Simulation summary

Calculations on hexagonal RbAlSi (space group P-6m2) with HSE06 hybrid DFT yield a volume per atom of 30.4 Å^3/atom.

With r2SCAN meta-GGA, we obtain for Na2MgHgF6 (space group R3) (+1% uniaxial strain along [1-100], other dimensions held) a computed direct band gap of 3.667 eV.

With HSE06+D3(BJ), we obtain for monoclinic Sn2S3Te (space group C2/m) a computed energy gap of 1.00 eV.

Calculations on orthorhombic LaAlO3 (space group Imma) (on the lattice of YAlO3) with GGA-PBEsol yield a min. optical phonon freq. at Γ (imag. as negative) of -26.20 cm⁻¹, a mean clamped-ion dielectric constant of 4.826 and a n_avg (long-wavelength limit, mean over directions) of 2.197. In experiments on unstrained LaAlO3 (R-3c), the refractive index is 2 (single crystal, at 611 nm). In experiments on unstrained LaAlO3 (perovskite, R-3c), the electronic permittivity is 4.51 (single crystal, FTIR reflectivity with factorized TO-LO fit).

With r2SCAN meta-GGA, we obtain for orthorhombic MgNb2O5 (space group Cmcm) a min. optical phonon freq. at Γ (imag. as negative) of -45.63 cm⁻¹.

With DFT-LDA, we obtain for RuNiGe2 (space group P4/mmm) an E_form of -0.17 eV/atom.

With r2SCAN meta-GGA, we obtain for cubic Hf2GaAl (space group Fm-3m) a density of states N(E) averaged over approximately EF ± 0.2 eV of 0.963 states/eV per atom and an average electron speed at the Fermi level of 4.673 10⁵ m/s.

Calculations on triclinic In2AlGaSe4 (space group P1) (+1.6% biaxial strain in the (001) plane) with r2SCAN meta-GGA yield a mean clamped-ion dielectric constant of 8.156 and a n_avg (long-wavelength limit, mean over directions) of 2.856.

With DFT-LDA, we obtain for cubic NiAlIn (space group F-43m) an energy of mixing ΔE_mix (reference states: NiIn2 and NiAl2, both in space group Fm-3m) of 52.57 meV atom⁻¹.

With HSEsol+SOC, we obtain for monoclinic Cu2Ge4Sb5As (space group Cm) a computed energy gap of 0.00 eV.

With SevenNet-0 (machine-learned potential), we obtain for TiIrRhSn (space group I-4m2) a bulk modulus B of 180 GPa.

With GGA-PBEsol, we obtain for CuCNSe (space group R3m) a computed direct band gap of 2.047 eV.